DFT results

Q: What does r2SCAN give for TaMn2B4 in Immm?
A: The bulk modulus is 263 GPa.

Q: What does r2SCAN give for beta-strontium cyanamide in R-3m, no. 166?
A: The bulk modulus is 62 GPa.

Q: What does r2SCAN+rVV10 give for KAl2(PO4)2F·4H2O in Pba2?
A: The bulk modulus is 61 GPa.

Task: estimate the r2SCAN+D4 result for C14S4F8 in P21/c.
Answer: bulk modulus 12 GPa

Experiment gives Se (P3121) a bulk modulus of 9.1 GPa (hexagonal, 298 K).
Q: What does r2SCAN+rVV10 give for trigonal selenium in P3_121, no. 152?
A: The bulk modulus is 21 GPa.

Task: estimate the r2SCAN result for manganese cobalt arsenide (MnCoAs) in Pnma, no. 62.
Answer: bulk modulus 91 GPa

Q: What does r2SCAN give for S3SbSc4 in P6_3/mmc, no. 194?
A: The bulk modulus is 95 GPa.

In the lab, FeCo (Pm-3m) shows a bulk modulus of 188 GPa (300 K).
Task: estimate the r2SCAN result for FeCo in Fd-3m.
Answer: bulk modulus 199 GPa